Experiment gives BaTiO3 (P4mm) a band gap of 3.2 eV (undoped). When tetragonal BaTiO3 (P4mm) is calculated with PBE0, the calculated energy band gap is 4.11 eV.

In the lab, RuS2 (Pa-3) shows a band gap of 1.4 eV. We ran DD-r2SCANH with spin-orbit coupling on pyrite-type ruthenium(IV) sulfide (on the r2SCAN structure) and found that its calculated energy band gap is 1.31 eV.

When ZrSi (Pnma) is measured, the formation enthalpy is -37 kcal/mol, or -0.802 eV/atom (FeB type, 298 K). We ran r2SCANh on α-zirconium monosilicide and found that its E<sub>form</sub> is -1.01 eV atom⁻¹.

Experiment gives NdTe2 (P4/nmm) a volume of 29.30 Å³/atom (diffraction). When neodymium ditelluride (NdTe<sub>2</sub>) (P4/nmm, no. 129) is calculated with HSE06+D3, the cell volume per atom is 28.9 A^3/atom.

We ran r2SCAN with independent particles and HSE06's gap, where absorption reaches 1 per μm on LuCd4O(BO3)3 (Cm) (on the r2SCAN structure) (remark: by direct transitions alone, 0.90 eV above the indirect gap) and found that its calculated optical energy gap is 4.63 eV.

As measured, Ag3CuS2 (I41/amd) has a = 8.671, c = 11.757 Å (diffraction). We ran r2SCAN on Ag<sub>3</sub>CuS<sub>2</sub> (I4<sub>1</sub>/amd, no. 141) and found that its c-axis lattice parameter is 11.994 Å.

As measured, TlPbI3 (Cmcm) has a volume of 40.81 Å³/atom (diffraction). When thallium lead triiodide (TlPbI<sub>3</sub>) (Cmcm, no. 63) is calculated with r2SCAN+D3, the cell volume per atom is 41.1 A^3/atom.

When CuMnO<sub>2</sub> (C2/m, no. 12) is calculated with HSE06+D3, the stiffness matrix element C33 is 416 GPa, the stiffness matrix element C44 is 25.3 GPa and the stiffness matrix element C66 is 50.1 GPa.